La3MnN in No. 123
functional: DFT (r2SCAN)
remark: doubtful
mean atomic volume: 25.4 Å3/atom

Sc3As2S in No. 164
functional: DFT (PBEsol)
mean atomic volume: 18.9 Å3/atom

CuAl2-type In2Cu
functional: MS-B86bl
mean atomic volume: 19.5 Å3/atom

ordered SrZr0.5Ti0.5N2 in No. 99
functional: SevenNet-l3i5 (machine-learned potential)
mean atomic volume: 16.0 Å3/atom

BaMg2AuAg in No. 42
functional: MACE-MPA-0 (machine-learned potential)
mean atomic volume: 26.4 Å3/atom

YAlN2 in No. 156
functional: PET-OMAD-S (machine-learned potential)
mean atomic volume: 14.1 Å3/atom

Cd4MgZnSe5Te in No. 8, -2% (001) biaxial strain
functional: DFT (PBEsol)
mean atomic volume: 27.3 Å3/atom

Sr2Ir2AlSi in P4mm, -4.5% biaxial strain in the (001) plane
functional: DFT (r2SCAN)
mean atomic volume: 24.1 Å3/atom

bcc Ba, -1.5% (001) biaxial strain
functional: PET-OMat-S (machine-learned potential)
mean atomic volume: 64.6 Å3/atom
expt.: unstrained Ba (Im-3m): volume 62.50 Å³/atom (5 K, diffraction)

CsKPdGe2 in No. 187
functional: B3LYP
mean atomic volume: 45.7 Å3/atom

ordered Zn0.25Hg0.75S in No. 215
functional: SCAN+rVV10
mean atomic volume: 23.8 Å3/atom

Sb2Ga3BP6 in No. 25
functional: DFT (PBEsol)
mean atomic volume: 20.5 Å3/atom

ZrSnS2Se2 in C2/m
functional: r²SCAN+rVV10
mean atomic volume: 24.2 Å3/atom

Sc2SiGeO7 in No. 8, -1.5% (001) biaxial strain
functional: PET-OMat-S (machine-learned potential)
mean atomic volume: 12.2 Å3/atom

La3AlO in No. 221
functional: hybrid DFT (HSE06)
mean atomic volume: 25.5 Å3/atom

In3Ga3P4Sb2 in No. 156
functional: PET-MAD-S 1.6 (machine-learned potential)
mean atomic volume: 25.7 Å3/atom